DFT results

| Crystal | Space group | System | measured | Method | Result |
|---|---|---|---|---|---|
| Ca3SnF2 | Cmcm | at 1.5 GPa | - | N12-SX | calculated minimum direct band gap 1.398 eV |
| Sc2In2P3F3 | C2 | - | - | DFT-PBEsol | calculated minimum direct band gap 0.441 eV |
| Zn2SeTe | R3m | - | ZnSe0.5Te0.5 (alloy, F-43m): band gap = 2.3 eV | DFT (LDA) | calculated minimum direct band gap 0.636 eV |
| CoTeCl | P21/m | - | - | rMGGAC | calculated minimum direct band gap 1.333 eV |
| Cs2ZrClBr5 | I4mm | - | - | DFT-HSE06 | calculated minimum direct band gap 4.035 eV |
| PbTi3O7 | P2_1/m | -3% uniaxial strain along [100], other dimensions held | - | DFT-HSE06 | calculated minimum direct band gap 3.599 eV |
| rhombohedral LaAlO3 | R-3c | +3.6% shear strain between [1-100] and [11-20] | unstrained LaAlO3 (R-3c): band gap = 5.6 eV (single crystal, optical measurement) | LAK | calculated minimum direct band gap 4.305 eV |
| In3Al2P3Sb2 | Imm2 | on the lattice of In3Al2As3Sb2 | - | WC | calculated minimum direct band gap 0.166 eV |
| Tl2Ni3Se4 | Fmmm | +2.4% shear strain between [010] and [100] | - | HSE12 | calculated minimum direct band gap 1.386 eV |
| CaIn2SiO6 | Cc | - | - | GLLB-SC | calculated minimum direct band gap 4.442 eV |
| SnHgZn2S4 | I-42m | -3% biaxial strain in the (001) plane | - | DD-PBE0 | calculated minimum direct band gap 2.070 eV |
| Zr2TiS4Se2 | P3m1 | +2% uniaxial strain along [11-20] | - | HSE06+D3 | calculated minimum direct band gap 0.717 eV; energy difference ΔE with respect to the unstrained lattice 3.257 meV atom⁻¹; applied uniaxial stress (σ > 0 for tension) 2.341 GPa |